Benchmark for B2 GdZn

### Density
| source | value | notes |
|---|---|---|
| DFT (PBEsol) | 8.355 g/cm³ | calculated |
| r2SCAN meta-GGA | 8.03 g/cm³ | calculated |
| DFT (PBE) | 7.88 g/cm³ | calculated |
| DFT-LDA | 8.68 g/cm³ | calculated |
| experiment | 7.923 g/cm³ | CsCl type, powder, 302 K, X-ray diffraction |

### Debye temperature
| source | value | notes |
|---|---|---|
| r2SCAN meta-GGA | 234 K | calculated |
| experiment | 108 K | CsCl type, 298 K, diffraction, X-ray Debye-Waller factors |

### Net moment
| source | value | notes |
|---|---|---|
| DFT (PBEsol) | 3.738 μB/atom | calculated |
| DFT (PBE) | 3.769 μB/atom | calculated |
| DFT-LDA | 3.649 μB/atom | calculated |
| r2SCAN meta-GGA | 3.87 μB/atom | calculated |
| experiment | 3.35 μB | saturation moment per atom, CsCl type |
| experiment | 3.68 μB | saturation moment per atom, CsCl-type cubic, 5 K, SQUID magnetometry |
| experiment | 3.75 μB | saturation moment per atom, printed per Gd atom |